Experiment gives unstrained ZrOS (P213) a volume of 15.40 Å³/atom (diffraction). tetragonal ZrOS [P4/nmm] (+2% biaxial strain in the (001) plane) was studied in GGA-PBE, where its average volume per atom equals 14.2 Å3/atom.
Within r²SCAN, Li2O [Pn-3m] (remark: doubtful: the cell is unstable against strain in DFT) is found to have a second-order elastic constant C<sub>11</sub> of 47.97 GPa, a second-order elastic constant C<sub>12</sub> of 57.31 GPa and a second-order elastic constant C<sub>44</sub> of 34.96 GPa.